1. gamma-titanium monoaluminide [P4/mmm]: MS2 ΔEf -0.4 eV atom⁻¹ [experiment: formation enthalpy -72.7 kJ/mol]
2. Ga2PAs [R3m], at the lattice parameters of In2PAs: GGA-PBE (remark: doubtful) C44 27.78 GPa, ν (Hill average) -0.034, polycrystalline longitudinal sound velocity 3.914 km/s, isotropic aggregate VS 2.813 km/s, elastic Debye temperature θD 298.2 K
3. norsethite BaMgC2O6 [R-3c], at p = 8 GPa: GGA-PBE calculated minimum direct band gap 4.282 eV
4. lead tin oxide PbSn5O6 [P4mm], +3% biaxial (001) strain at constant perpendicular cell length: rev-vdW-DF2 strain energy Es 15.03 meV/atom, mean biaxial stress (tension positive) 4.347 GPa
5. vanadium cadmium nitride V3CdN [Pm-3m]: SevenNet-0 (machine-learned potential) polycrystalline longitudinal sound velocity 6.343 km/s, isotropic aggregate VS 2.913 km/s, elastic Debye temperature θD 419.1 K
6. tantalum vanadium nitride TaVN2 [P3m1]: PET-MAD-S 1.6 (machine-learned potential) ΔEf -1.0 eV atom⁻¹
7. TiNb3O8 [Immm]: SCAN calculated band-gap energy 0.0 eV
8. Ba4GeBr4 [P-43m]: PET-OMat-S (machine-learned potential) (remark: without LO-TO splitting) highest optical phonon frequency at Γ 120 1/cm